{"compound": "orthorhombic Pd4Ni", "space_group": "Immm", "system": "in the unit cell of Rh4Ni", "method": "GGA-PBEsol", "total magnetic moment per atom [μ_B/atom]": 0.4}
{"compound": "monoclinic CoPt3", "space_group": "C2/m", "system": "(001) in-plane biaxial strain of +3.6%, no out-of-plane cell relaxation", "observed": "unstrained Co0.25Pt0.75 (Pm-3m): saturation moment per atom = 0.7 μB", "method": "GGA-PBEsol", "total magnetic moment per atom [μ_B/atom]": 0.7}
{"compound": "tetragonal MnIr3", "space_group": "P4/mmm", "method": "LDA", "remark": "not the ground state", "total magnetic moment per atom [μ_B/atom]": 0.0}
{"compound": "tetragonal TiAg5", "space_group": "P4/mmm", "system": "in the unit cell of HfAg5", "method": "r²SCAN", "total magnetic moment per atom [μ_B/atom]": 0.2}